Calculated properties

Q: What does SevenNet-0 (machine-learned potential) give for Zr2Nb2CN in P2/m?
A: The cell volume per atom is 15.4 Å³ per atom.

Q: What does HSE12s give for CsCl-type CoSi in Pm-3m (+0.5% uniaxial strain along [001])?
A: The net spin moment is 0.47 μB per atom.

Task: estimate the HISS+SOC result for NaTlSSe in I212121.
Answer: calculated band gap 2.06 eV

Q: What does rVV10 give for lithium fluorosulfonate in C2/m (under biaxial strain of -1.5% in the (001) plane)?
A: The E_strain is 1.024 meV atom⁻¹ and the average in-plane stress (σ_xx + σ_yy)/2 (tensile > 0) is -0.882 GPa.

Q: What does HSE06 give for Pt2Al in Fm-3m (in the Au2Al lattice)?
A: The calculated band gap is 0.00 eV.

Task: estimate the HSE06 result for Cs2LiSbCl6 in Fm-3m.
Answer: theoretical density 3.411 g/cm³, mean nearest-neighbor separation 2.860 angstrom, cell parameter a 10.57 angstrom and mean Sb-site bond distance (CN = 6) 2.648 angstrom

Task: estimate the r2SCAN result for stannite Cu2CdGeTe4.
Answer: cell parameter a 6.182 angstrom, length of lattice vector c 12.00 angstrom, theoretical density 5.958 g/cm³ and mean nearest-neighbor separation 2.614 angstrom
In the lab, Cu2CdGeTe4 (I-42m) shows a = 6.114 Å (tetragonal, XRD) and a density of 6.05 g/cm³ (tetragonal).

Q: What does PBEsol give for low cristobalite (silicon dioxide) (uniaxial strain ∥ [001]: +2%) (remark: without LO-TO splitting)?
A: The highest phonon wavenumber at q = 0 (without LO–TO splitting) is 1187 1/cm.
Experiment gives unstrained SiO2 (P41212) a highest zone-centre phonon of 1196 cm⁻¹ (powder, infrared spectroscopy).

Task: estimate the PET-OMAD-S (machine-learned potential) result for NiPd3O4 in Fmmm.
Answer: Voigt–Reuss–Hill shear modulus 38.43 GPa, modulus of elasticity (Hill average) 107.5 GPa, highest zone-center phonon frequency of the computed cell 625.5 1/cm, energy relative to the composition-weighted average of PdO and NiO in their P42/mmc forms 13.64 meV atom⁻¹, ν_VRH 0.398 and longitudinal wave speed c_L in a polycrystal 5.373 km/s

Task: estimate the MGGAC result for Sn4PbGeSi2 in Cm.
Answer: electronic density of states near the Fermi level (within about 0.4 eV) 0.069 states/eV per atom

Task: estimate the AM05 result for La2AgSn3 in Cm (remark: doubtful: it includes the strain energy of another functional's geometry).
Answer: ΔE_f -0.64 eV per atom

Task: estimate the PBEsol result for rock-salt PbTe in Fm-3m (+1.5% uniaxial strain along [110]).
Answer: calculated smallest direct gap 0.639 eV
In experiments on unstrained PbTe (rocksalt, Fm-3m), the smallest direct gap is 0.32 eV (300 K).